Computed values

r2SCAN run on NiCu₃Al₆ in P3m1, #156 finished: lattice parameter along the a axis = 4.089 Å, c lattice constant = 9.831 Å
r2SCAN run on YCo2P2 in P4/nmm, (100) surface, 5.8 Å film finished: average nearest-neighbor distance ⟨d_NN⟩ = 2.346 Å, geometric slab thickness excluding atomic radii = 4.481 Å, shortest interatomic distance d_min = 2.170 Å
r2SCAN run on ZnAlNO(100) slab in Pca2₁, #29, 13.7 Å thick film finished: electron affinity (EA) = 3.5 eV
PBEsol run on Ag₄TeO₅(100) slab in I4/m, #87, 12.4 Å thick film finished: work function φ = 6.3 eV
TPSS run on zincblende gallium antimonide in F-43m, #216 finished: calculated HOMO-LUMO gap = 0.000 eV
PBEsol run on GaAl₄AsSb₄(11-20) slab in R3m, #160, 6.4 Å thick film (remark: doubtful) finished: work function φ = 4.9 eV
r2SCAN run on Ta2RuPt in C2/m, (001) surface, 14.5 Å film finished: specific surface energy = 2.4 J m-2
MS2 run on YInO3 in P63cm, Pb substituting for Y (site 2 of 2), 1 in 6 finished: calculated widest band gap in the vicinity of the Fermi level = 1.079 eV, calculated HOMO-LUMO gap = 0.000 eV; vs observed: undoped YInO3 (P63cm): band gap 3.8 eV (powder, diffuse reflectance edge)